Simulation summary

DFT (PBEsol) predicts that trigonal Ba1 O9 Sr2 Ti3 [P-3m1, #164] has an a of 5.543 Å, a c lattice constant of 6.782 Å, a crystal density of 5.522 g/cc, an avg. NN distance rNN of 2.116 Å, a distance from strontium to the closest atom in its first coordination shell of 2.732 Å and a largest Sr–ligand distance in the first coordination shell of 2.781 Å.
DFT (r2SCAN) predicts that Au2O in the cuprite structure has a crystal density of 12.85 g/cc, an avg. NN distance rNN of 2.049 Å, an a of 4.732 Å and a mean bond length between the Au site and its 2 nearest neighbours of 2.049 Å.
DFT (PBE) gives orthorhombic Ge4 Mo2 Si4 Ta1 W1 [Imm2, #44] (at p = 5 GPa) a largest Ge–ligand distance in the first coordination shell of 2.742 Å and a dilatation ΔV/V of -2.606 %.
MEAM (force field) gives Co5Pd3 [P-6m2] (+1% uniaxial strain along [0001]) a strain energy per atom of 0.977 meV atom⁻¹ and an axial stress under uniaxial loading (tensile positive) of 2.474 GPa.
LDA+U gives rhombohedral F6 Ni1 Pt1 [R-3, #148] (under biaxial strain of +1.5% in the (0001) plane) a magnetic moment per atom of 0.2 Bohr magnetons per atom. As measured, unstrained F6 Ni1 Pt1 (LiSbF6 type, R-3) has a saturation moment per atom of 0.136 μB (4.2 K, magnetization vs 1/H).
DFT (PBE) predicts that LiFeNbO4 [Imma] (spins ferromagnetic) has an a of 5.990 Å, a lattice parameter b of 6.163 Å, a c lattice constant of 8.744 Å, a crystal density of 4.521 g/cc and an avg. NN distance rNN of 2.023 Å.
optB86b-vdW predicts that hexagonal Ge6 Mn3 Nb3 Y1 [P6mm, #183] (under biaxial strain of -1.6% in the (0001) plane) has a mean density of states in a window of roughly ±0.4 eV centred on EF of 0.510 states/eV per atom, a spin polarisation in the vicinity of the Fermi level of 14.46 % and a max. atomic spin moment ms of 2.003 μ_B.
rVV10 predicts that monoclinic As3 Cl3 P2 Ti2 [Cm, #8] (remark: doubtful: it includes the strain energy of another functional's geometry) has a heat of formation of -0.6 eV/atom.
vdW-DF gives monoclinic O8 Si3 Sn1 [P2/m, #10] (uniaxial strain ε = +1.5% along [001]) a harmonic mean of the directional hole effective masses of 1.488 m_e.
DFT (PBE) gives VPt2NiSi2 [Pmc21] a mean atomic volume of 14 A^3/atom.
rSCAN gives CsRbGeBr3I3 [C2] (remark: doubtful: it includes the strain energy of another functional's geometry) a heat of formation of -1.2 eV/atom.
Stillinger-Weber (force field) gives rhombohedral Se1 Te3 Zn4 [R3m, #160] (uniaxial strain ε = -1.5% along [0001]) a mean atomic volume of 27 A^3/atom.
DFT (r2SCAN) predicts that orthorhombic Ge1 Si2 Sn2 [Imm2, #44] (uniaxial strain ε = +1.2% along [100]) has a calculated band gap of 0.0 eV.
optB88-vdW predicts that trigonal Cd1 Se2 Zn1 [P-3m1, #164] (cell parameters taken from CdZnTe2) has a calculated band gap of 1.1 eV. When unstrained Cd1 Se2 Zn1 (alloy, F-43m) is measured, the band gap is 2.1 eV (experimental value quoted from Adachi's 2009 compilation).
DFT (PBEsol) gives trigonal Cd1 S2 Zn1 [P3m1, #156] (cell parameters taken from CdZnSe2) an avg. NN distance rNN of 2.481 Å and a mean bond length between the S site and its 4 nearest neighbours of 2.542 Å.
revPBE predicts that tetragonal As1 Mo1 [I4_1md, #109] has a mean density of states in a window of roughly ±0.2 eV centred on EF of 0.687 states/eV per atom and an avg. Fermi velocity vF of 3.537 10⁵ m/s.